We ran PBE on rhombohedral ordered PbS₀.₇₅Se₀.₂₅ (space group R-3m) and found that its length of lattice vector a is 4.285 Å, its c-axis lattice parameter is 41.99 Å, its density is 7.491 g/cm3, its avg. NN distance r_NN is 3.020 Å, its minimum first-shell distance around S is 3.009 Å and its longest center-to-vertex distance in the S coordination polyhedron is 3.012 Å.
When monoclinic WRe₃S₃Se₅ (space group Pm) is calculated with PBE+D3(BJ), the mean density of states in a window of roughly ±0.4 eV centred on E_F is 0.357 states/eV per atom.
When rhombohedral Pt₃NiAl₄ (space group R3) (+1.5% uniaxial strain parallel to [11-20]) is calculated with PET-OMat-S (machine-learned potential), the elastic strain energy is 1.996 meV atom⁻¹ and the applied uniaxial stress (σ > 0 for tension) is 2.948 GPa.
When cubic AgSn (space group Pm-3m) is calculated with PBEsol, the mean density of states in a window of roughly ±0.2 eV centred on E_F is 0.354 states/eV per atom and the average electron speed at the Fermi level is 12.19 10⁵ m/s.
When monoclinic HfGeSi₄N₈ (space group Pm) (+0.75% uniaxial strain parallel to [010]) is calculated with MACE-MPA-0 (machine-learned potential), the elastic strain energy is 0.694 meV atom⁻¹ and the applied uniaxial stress (σ > 0 for tension) is 2.477 GPa.
We ran vdW-DF on tetragonal VMoZn₆ (space group P4/mmm) and found that its mean density of states in a window of roughly ±0.2 eV centred on E_F is 0.356 states/eV per atom.
In experiments on CoZrH3 (Cmcm), a = 3.527, b = 10.463, c = 4.343 Å (powder, 298 K, diffraction, on the paper's own axes) and the density is 6.5 g/cm³. We ran rev-vdW-DF2 on CoZrH3 (space group Cmcm) (spins ferromagnetic) and found that its length of lattice vector a is 3.521 Å, its lattice constant b is 10.35 Å, its c-axis lattice parameter is 4.270 Å, its density is 6.535 g/cm3 and its avg. NN distance r_NN is 1.742 Å.
We ran WC on rhombohedral CrTiCN (space group R3m) (under biaxial strain of -2% in the (0001) plane) (remark: not the ground state) and found that its net magnetic moment μ is 0.2 Bohr magnetons per atom.
We ran PBEsol on rhombohedral ordered Ga₀.₅Al₁.₅O₃ (space group R-3) (under biaxial strain of +2% in the (0001) plane) and found that its ε(0) is 11.
We ran PBEsol on rhombohedral Si₅C₃Ge₂ (space group R3m) and found that its length of lattice vector a is 3.044 Å, its c-axis lattice parameter is 50.50 Å, its density is 3.954 g/cm3, its avg. NN distance r_NN is 2.085 Å, its minimum first-shell distance around Ge is 2.458 Å and its longest center-to-vertex distance in the Ge coordination polyhedron is 3.044 Å.
We ran PBE on rhombohedral GaAlSe₃ (space group R3c) and found that its frequency of the lowest Γ-point optical mode (negative values denote imaginary frequencies) is 80.51 cm^-1.
We ran PBE on tetragonal Sr₃HfSn₂O₉ (space group P4/mmm) (remark: doubtful: it includes the strain energy of another functional's geometry) and found that its heat of formation is -2.5 eV/atom.
When tetragonal ordered Sn₀.₅Ge₀.₅C₇ (space group P-4m2) is calculated with PBEsol, the effective mass of electrons is 0.41 m_e.
When monoclinic ordered K₁.₅Na₁.₅Cu₃As₂ (space group Cm) (under biaxial strain of -1.5% in the (001) plane) is calculated with PET-OMat-S (machine-learned potential), the elastic strain energy is 0.818 meV atom⁻¹ and the average in-plane stress (tensile positive) is -0.380 GPa.
When MgH2 (P42/mnm) is measured, the volume is 10.27 Å³/atom (diffraction). We ran r2SCAN on rutile-type MgH₂ and found that its volume is 10 Å³ per atom.
We ran rSCAN on tetragonal CdSn₄S₂Te₃ (space group I4mm) and found that its mean density of states in a window of roughly ±0.2 eV centred on E_F is 0.151 states/eV per atom.
We ran rev-vdW-DF2 on tetragonal CoSbO₃ (space group P4mm) and found that its length of lattice vector a is 3.645 Å, its c-axis lattice parameter is 4.728 Å, its density is 6.046 g/cm3 and its avg. NN distance r_NN is 1.933 Å.
We ran AM05 on ReSTe (space group F-43m) and found that its Voigt–Reuss–Hill shear modulus is 45.38 GPa, its Hill-averaged Young's modulus is 113.9 GPa, its C11 is 131.3 GPa, its C12 is 50.44 GPa, its C44 is 49.02 GPa and its ν_H is 0.255.
In experiments on unstrained InP (F-43m), the volume is 25.27 Å³/atom (diffraction). When zinc-blende InP (space group F-43m) (+1.5% biaxial strain in the (001) plane) is calculated with GFN1-xTB (tight binding), the volume is 27 Å³ per atom.
When orthorhombic BaPbTi₂O₆ (space group Amm2) is calculated with r2SCAN, the effective mass of electrons is 0.84 m_e.
In the lab, Au (Fm-3m) at ambient pressure shows a band gap of 0 eV (a metal, no gap). We ran PBEsol on Au (P = 8 GPa) and found that its calculated band gap E_g is 0.0 eV.
We ran PBE on cubic BaZrO3 (space group Pm-3m) (+2.4% biaxial strain in the (110) plane) and found that its elastic strain energy is 15.03 meV atom⁻¹ and its average in-plane stress (tensile positive) is 6.500 GPa.
We ran LAK on trigonal AuNiPdGe (space group P3m1) (in the AuNiPdSn lattice) and found that its calculated band gap E_g is 0.0 eV.
When monoclinic Bi₂Ti₂Cr₂O₁₁ (space group C2/m) is calculated with PBE+U, the length of lattice vector a is 14.60 Å, the lattice constant b is 3.825 Å, the c-axis lattice parameter is 10.15 Å and the lattice angle β of the conventional cell is 132.7 °.
We ran LDA on monoclinic CrMnV₂O₇ (space group C2) and found that its net magnetic moment μ is 0.8 Bohr magnetons per atom.
In the lab, unstrained LuTaO4 (P2/c) shows a volume of 11.92 Å³/atom (diffraction). We ran PET-OMat-S (machine-learned potential) on M'-type LuTaO₄ (under biaxial strain of +2% in the (001) plane) (remark: doubtful: this method may have relaxed the cell to another structure than the given one) and found that its volume is 13 Å³ per atom.
Experimentally, HfO2 (phase not stated) has a smallest direct gap of 5.9 eV. When anatase HfO₂ is calculated with PBEsol, the calculated minimum direct energy gap is 4.565 eV.
When a two-dimensional (2D) nanosheet of AgInI₂ (-0.8% uniaxial strain along the shortest lattice vector) is calculated with PBE, the E_vac − E_VBM is 5.6 eV.
We ran r2SCAN on Mg2ZnO3 (space group P3m1) (-1.6% biaxial strain in the (0001) plane) and found that its directional harmonic mean hole mass ⟨1/m_h*⟩⁻¹ is 1.092 m_e, its elastic strain energy is 3.930 meV atom⁻¹ and its average in-plane stress (tensile positive) is -3.443 GPa.
We ran PBEsol on a two-dimensional (2D) nanosheet of Cr₃CoS₄Br₄ and found that its largest atomic spin magnetic moment is 2.652 μ_B.
When cubic Na₆CdI₈ (space group Fm-3m) is calculated with PBEsol, the frequency of the lowest Γ-point optical mode (negative values denote imaginary frequencies) is 37.21 cm^-1, the average high-frequency dielectric constant is 3.653, the long-wavelength refractive index n_∞ averaged over polarisation directions is 1.911 and the optical birefringence (extraordinary minus ordinary) is 0.000.
When monoclinic Hf₂Ti₃VN₆ (space group Cm) (+1.5% uniaxial strain parallel to [001]) is calculated with PBEsol, the length of lattice vector a is 13.28 Å, the lattice constant b is 3.033 Å, the c-axis lattice parameter is 6.168 Å, the density is 8.745 g/cm3, the avg. NN distance r_NN is 2.085 Å and the minimum first-shell distance around Hf is 2.092 Å.